First-principles data

With r2SCAN, we obtain for GaAlO3 (space group Cm, #8) (+1.5% biaxial strain in the (100) plane) a theoretical band gap of 3.79 eV. In the lab, GaAlO3 (alloy, R-3c) shows a band gap of 6.45 eV (film, XPS energy-loss onset).

With GW (G0W0 from PBE), we obtain for MgZnO2 (space group P3m1, #156) (+2.4% biaxial strain in the (0001) plane) a theoretical direct gap E_g,dir of 3.326 eV. Measurements on MgZnO2 (alloy, P63mc) find a band gap of 4.5 eV (film).

Calculations on Na2SrSnS4 (space group I-42m, #121) with PET-MAD-S 1.6 (machine-learned potential) yield a lowest optical phonon frequency at Γ (imaginary shown as negative) of 32.03 cm-1.

Calculations on CdMnSi2O6 (space group C2/c, #15) with PBE+U yield a volume per atom of 13.0 Å3/atom.

Calculations on Hf2ZrC3 (space group Cmcm, #63) (-1.6% biaxial strain in the (001) plane) with PET-OMat-S (machine-learned potential) yield a strain energy per atom of 11.47 meV/atom and a ⟨σ_∥⟩ (tension positive) of -9.340 GPa.

Calculations on simple cubic silicon with PBEsol yield a C44 of 9.97 GPa and a ν (Hill average) of 0.389. In the lab, Si (Fd-3m) shows a Poisson's ratio of 0.22 (298 K).

Calculations on niobium monoxide (NbO) (space group Pm-3m, #221) with r2SCAN yield a length of lattice vector a of 4.218 Å, a ρ of 7.229 g/cm^3 and an avg. NN distance r_NN of 2.109 Å. In the lab, NbO (Pm-3m) shows a = 4.21 Å (X-ray diffraction) and a density of 7.3 g/cm³ (cubic, theoretical density).

Calculations on CdHgSeTe (space group Pmm2, #25) with PBEsol+D3(BJ) yield a volume per atom of 30.6 Å3/atom.

Calculations on B3Al3N4P2 (space group Cm, #8) with vdW-DF-C09 yield an average electron effective mass of 0.77 m₀.

Calculations on ReWS3Se (space group P3m1, #156) with LDA yield a density of states at the Fermi level of 0.507 states/eV per atom and a largest atomic spin magnetic moment of 0.341 Bohr magnetons.

With PBEsol, we obtain for ZrGeN2 (space group P4/mmm, #123) a lowest optical phonon frequency at Γ (imaginary shown as negative) of -159.9 cm-1.

Calculations on Hf4S7Se (space group P3m1, #156) with PET-MAD-S 1.6+D3(BJ) (machine-learned potential) yield a Hill shear modulus of 23.24 GPa, a Young's modulus E in the Hill approximation of 57.25 GPa, a C11 of 135.8 GPa, a C12 of 26.44 GPa, a C13 of 9.25 GPa and a C33 of 33.22 GPa.

With HSE06, we obtain for a freestanding sheet of SnCrTe3 (remark: doubtful: the step to a band edge, which was taken from another method's bands, may not hold here) a theoretical band gap of 0.77 eV.

Calculations on 2H-molybdenum ditelluride (+2% biaxial strain in the (0001) plane, other dimensions held) with rev-vdW-DF2 yield a strain energy per atom of 9.200 meV/atom and a ⟨σ_∥⟩ (tension positive) of 2.893 GPa.

With PBE, we obtain for CaCl2-type vanadium dioxide (space group Pnnm, #58) a total magnetic moment per atom of 0.33 μB/atom.

With PET-MAD-S 1.6 (machine-learned potential), we obtain for Hg2SSe (space group P3m1, #156) (on the lattice of Cd2SSe) a lowest optical phonon frequency at Γ (imaginary shown as negative) of 19.10 cm-1.

Calculations on Co3Cu2 (space group Immm, #71) (+1.6% uniaxial strain along [100], other dimensions held) with LDA yield a total magnetic moment per atom of 0.88 μB/atom.

Calculations on GeSi7 (space group I-42m, #121) with GFN1-xTB (tight binding) yield a hole conductivity effective mass (directional harmonic mean) of 0.292 m₀, a Hill shear modulus of 44.99 GPa, a Young's modulus E in the Hill approximation of 114.0 GPa, a C11 of 126.0 GPa and a C12 of 59.56 GPa.

Calculations on Nb2S5 (space group P2/m, #10) (at 4 GPa) with SCAN (remark: doubtful: it includes the strain energy of another functional's geometry) yield a H − H(I4/mmm) of -366.1 meV/atom.

With LDA, we obtain for tetragonal CsO2 (space group I4/mmm) (at 4 GPa) a volume per atom of 18.6 Å3/atom. As measured, CsO2 (I4/mmm) at ambient pressure has a volume of 24.55 Å³/atom (diffraction).

Calculations on Cu3TaTe3Se (space group R3m, #160) with r2SCAN0 yield a theoretical direct gap E_g,dir of 3.186 eV.

With GW (G0W0 from PBE), we obtain for germanium monosulfide (GeS) (space group R3m, #160) (remark: doubtful: the step to a band edge, which was taken from another method's bands, may not hold here) a theoretical band gap of 0.19 eV. When GeS (Pnma) is measured, the band gap is 1.59 eV (single crystal, room-temperature absorption).

With HSE06, we obtain for Cs3CoBr5 (space group I4/mcm, #140) (+2% biaxial strain in the (001) plane) a largest atomic spin magnetic moment of 2.621 Bohr magnetons.

With PBEsol, we obtain for PdNiV (space group P4/nmm, #129) an orientation-averaged ρλ product of 12.43 10⁻¹⁶ Ω m², an in-plane ρλ product of 11.28 10⁻¹⁶ Ω m² and a ρλ along the c-axis of 15.62 10⁻¹⁶ Ω m².

With PBEsol, we obtain for m-zirconia (remark: doubtful) an enthalpy of formation of -3.52 eV atom⁻¹. In experiments on it, the formation enthalpy is -258.1 kcal/mol (monoclinic).

Calculations on W2SSe3 (space group P3m1, #156) with GFN1-xTB (tight binding) yield a volume per atom of 18.3 Å3/atom.

With LDA, we obtain for CdMgSSe (space group P3m1) (+1.5% biaxial strain in the (11-20) plane, other dimensions held) a hole conductivity effective mass (directional harmonic mean) of 0.350 m₀.

With PBEsol, we obtain for Zr3Al3C5 (space group P63/mmc) (at 1.5 GPa) a volume per atom of 11.9 Å3/atom.

With MACE-MPA-0 (machine-learned potential), we obtain for CdHgO2 (space group P4/mmm, #123) (+2.4% biaxial strain in the (001) plane) a volume per atom of 14.6 Å3/atom. Experimentally, unstrained CdHgO2 (C2/m) has a volume of 15.04 Å³/atom (diffraction).

With PBE, we obtain for tetragonal YOCl (space group P4/nmm) (+1.5% biaxial strain in the (110) plane) a length of lattice vector a of 3.922 Å, a c of 6.858 Å, a ρ of 4.419 g/cm^3, an avg. NN distance r_NN of 2.530 Å, a shortest O–neighbor distance in the first coordination shell of 2.256 Å and a d_max from O to its first coordination shell of 2.256 Å. As measured, unstrained YOCl (P4/nmm) has a = 3.908, c = 6.605 Å.

Calculations on TaNbN2 (space group C2, #5) (-2.4% uniaxial strain along [100]) with revTPSS yield a volume per atom of 10.8 Å3/atom.

Calculations on cubic double perovskite BYNO with RPBE yield a theoretical direct gap E_g,dir of 2.884 eV. In the lab, it shows a band gap of 3.8 eV (powder, diffuse reflectance).